Formula; Symmetry; Case; Method; Result; experimental value
Au3Cu3Sn5Bi; P3m1; -; r2SCAN; "a 4.297 Å; lattice constant c 15.96 Å"; -
NbCoPb; Imm2; with +3% equibiaxial strain applied parallel to (110); PBEsol; "a 4.106 Å; cell length b 4.353 Å; lattice constant c 6.157 Å"; -
Si4Sn3Ge; P-43m; Sb_Sn, 8.33% Sb doping; r2SCAN; "a 5.906 Å; mean dopant-site bond length (CN = 4) 2.622 Å; relative change in mean atomic volume 0.403 %"; -
CoAgAl2; -; (110) film, approximately 8 Å thick, indexed in the unit cell of the ordered structure; PBEsol; "a 4.037 Å; cell length b 6.684 Å; mean nearest-neighbour (NN) spacing 2.490 Å; thickness d from the bottommost to the topmost atom 6.204 Å"; -
zinc-blende cadmium telluride; F-43m; -; PBEsol; "a 6.493 Å; volumetric mass density 5.825 g/cm³; mean nearest-neighbour (NN) spacing 2.811 Å; Te–neighbour distance averaged over the 4 closest atoms 2.811 Å"; a = 6.477 Å, density 6 g/cm³ (300 K)
TaNb2N3; P-6m2; Ru substituting for Nb, 1 in 8; PBE; "a 2.960 Å; lattice constant c 8.615 Å; mean dopant-site bond length (CN = 6) 2.322 Å; relative change in mean atomic volume -0.149 %"; -
CuBi2LaSe5; P3m1; Sb_Se (site 5 of 5), 1/20 substitution; PBE+D3(BJ); "a 4.186 Å; lattice constant c 15.91 Å; mean dopant-site bond length (CN = 3) 2.996 Å; relative change in mean atomic volume -0.078 %"; -
alpha-calcium hydride; -; -; PBEsol; "a 5.808 Å; cell length b 3.532 Å; lattice constant c 6.682 Å"; a = 5.995, b = 3.598, c = 6.806 Å (293 K, diffraction, on the paper's own axes)
Ge3Si; R3m; Sb_Ge (next to 1 Ge and 3 Si), 1/21 substitution; r2SCAN; "a 3.988 Å; lattice constant c 19.56 Å; mean dopant-site bond length (CN = 4) 2.616 Å; relative change in mean atomic volume 1.870 %"; -
InB2PAs2; P3m1; -; r2SCAN; "a 3.620 Å; lattice constant c 9.175 Å"; -
half-Heusler ScPdSb; F-43m; -; PBEsol; "a 6.292 Å; volumetric mass density 7.285 g/cm³; mean nearest-neighbour (NN) spacing 2.724 Å; min. internuclear distance 2.724 Å"; -
AuCuSn2; P-3m1; -; PBEsol; "a 4.233 Å; lattice constant c 5.235 Å; volumetric mass density 10.18 g/cm³; mean nearest-neighbour (NN) spacing 2.669 Å; Sn–neighbour distance averaged over the 6 closest atoms 2.774 Å"; a = 4.26, c = 5.269 Å (single crystal, X-ray diffraction)